Calculated properties

At the PBEsol level, a neutral Mg vacancy defect (VMg) in magnesium iron hydride (Mg2FeH6) [Fm-3m] (36-atom host supercell) shows a net spin magnetic moment per cell of 2 μB and a maximum atom-resolved spin moment of 0.548 μB.
At the HSE06 level, the (010) face of Sr3Zn3Ga [P-1] (11.1 Å slab) shows a DOS near E_F (about ±0.2 eV) of 0.577 states/eV per atom.
At the HSE06 level, a neutral Pd-on-Ta antisite (PdTa) in HfTaPd6 [P63/mmc] (48 atoms per supercell, pure elements as reference) (remark: doubtful: it includes the strain energy of another functional's geometry) shows a formation energy of 0.21 eV.
At the SevenNet-0 (machine-learned potential) level, the (11-20) face of Sc4Pt2AgZn [R-3m] (4.7 Å slab) shows a surface energy of 1.07 J/m².
At the r²SCAN level, S incorporated on the P sublattice (SP) (9-fold site) in MgCo6P4 [P-6m2] (sublattice concentration 1/12) shows a lattice parameter a of 6.495 Å, a unit-cell edge length c of 3.346 Å, an average bond length at the dopant site (9 nearest neighbors) of 2.248 Å and a relative change in volume per atom of 0.043 %.
At the SevenNet-l3i5 (machine-learned potential) level, the (001) surface of scheelite-type KTcO4 [I41/a] (6.3 Å film) shows a surface energy of 0.15 J/m².
According to vdW-DF2, LuOBiS2 [P4/nmm] has a calculated VBM–CBM gap of 0.83 eV.
At the PET-OMAD-S (machine-learned potential) level, Mg substituting for Sc in LaScP [I4/mmm] (1 in 10) shows a ΔE_sub of 0.32 eV.
According to MS-PBEl, Sr2P [Fd-3m] (remark: doubtful: it includes the strain energy of another functional's geometry) has a heat of formation of -0.94 eV per atom.
At the r²SCAN level, the (10-10) surface of Ru5Rh [R32] (8.1 Å film) shows a WF of 4.42 eV.
According to HSE06, the (11-20) surface of InAl4P4As [R3m] (4.0 Å film) has an E_vac − E_CBM of 3.47 eV.
At the rev-vdW-DF2 level, Hf substituting for Nb in NbRuCu [I4mm] (1 in 9) shows a DOS near E_F (about ±0.4 eV) of 0.632 states/eV per atom.
According to rSCAN, SrGa6 [P4/mmm] (remark: doubtful: it includes the strain energy of another functional's geometry) has a heat of formation of -0.30 eV per atom.
According to PBEsol, a neutral Ti vacancy defect (VTi) in TiTaPt2Al4 [Pmm2] (32-atom host supercell) has a DOS near E_F (about ±0.4 eV) of 0.605 states/eV per atom.
At the GW (G0W0 from HSE06) level, sodium orthotitanate (Na4TiO4) [P-1] shows a calculated largest eigenvalue gap in the neighborhood of the Fermi level of 5.933 eV and a calculated electronic gap between occupied and empty levels of 5.933 eV.
At the PBEsol level, a neutral O vacancy in β-MnO2 [P42/mnm] (24-atom cell) shows an average outward breathing displacement of the defect's nearest neighbours of 0.084 Å and a greatest distance moved by any host atom of 0.145 Å.
At the PBEsol level, a neutral Ni-on-Sc antisite (NiSc) in ScPd2Ni [P4/mmm] (32-atom host supercell) shows a DOS near E_F (about ±0.4 eV) of 0.962 states/eV per atom, a spin polarization near the Fermi level of -29.60 %, a net spin magnetic moment per cell of 4.785 μB and a maximum atom-resolved spin moment of 0.875 μB.
According to r²SCAN, Cd incorporated on the Ag sublattice (CdAg) in Au2AgSn [P4/mmm] (sublattice concentration 1/8) has a lattice parameter a of 3.664 Å, a unit-cell edge length c of 5.783 Å, an average bond length at the dopant site (10 nearest neighbors) of 2.953 Å and a relative change in volume per atom of 0.585 %.
At the HSE06 level, Ti8MoSi3C3 [P1] (close pair) shows a DOS near E_F (about ±0.4 eV) of 0.393 states/eV per atom.
According to r2SCAN+SOC, Sn incorporated on the Ti sublattice (SnTi) in gamma-titanium aluminide [P4/mmm] (sublattice concentration 1/16) has a DOS near E_F (about ±0.4 eV) of 0.743 states/eV per atom.
According to r²SCAN, KLi6BiO6 [R-3m] has a lattice parameter a of 8.401 Å and a unit-cell edge length c of 7.282 Å. In experiments on it, a = 8.416, c = 7.294 Å (experiment).
At the r²SCAN level, ordered Hf1.5Zr1.5O [P1] shows a heat of formation of -1.53 eV per atom.
At the r²SCAN level, Nb6C5N [P-31m] shows a DOS near E_F (about ±0.4 eV) of 0.398 states/eV per atom.
At the MACE-MPA-0 (machine-learned potential) level, SrEuCa12 [R-3] shows a heat of formation of 0.01 eV per atom.
At the LDA level, K2CuIrH6 [P-3m1] shows an atomic volume of 12.9 Å3/atom.
At the PBEsol level, Ge incorporated on the Al sublattice (GeAl) in LaGaAl [P63/mmc] (sublattice concentration 1/8) shows a ΔE_sub of -0.76 eV.
According to HSE06, BaSn2O3 [Imma] has a calculated E_g (direct) of 1.443 eV.
At the LDA level, a (0001) film of Cu3Sn (about 8 Å thick, with Sb for the outermost Sn) shows a calculated VBM–CBM gap of 0.00 eV.
According to SOGGA, Zn2Sn2AsSb3 [C2] has a calculated electronic gap between occupied and empty levels of 0.024 eV.
According to PBEsol, Ca incorporated on the Y sublattice (CaY) (site 2 of 3) in ordered Mg0.8Zn0.2Y [P4/mmm] (with 10% calcium) has a DOS near E_F (about ±0.4 eV) of 0.985 states/eV per atom.
At the PBEsol level, a (110) film of NiAlP (about 12 Å thick (on the ordered crystal's own axes), with In for the outermost Al) shows a DOS near E_F (about ±0.2 eV) of 0.381 states/eV per atom.
At the PBEsol level, Pb4SnSe2Te3 [I4mm] shows a calculated VBM–CBM gap of 0.00 eV.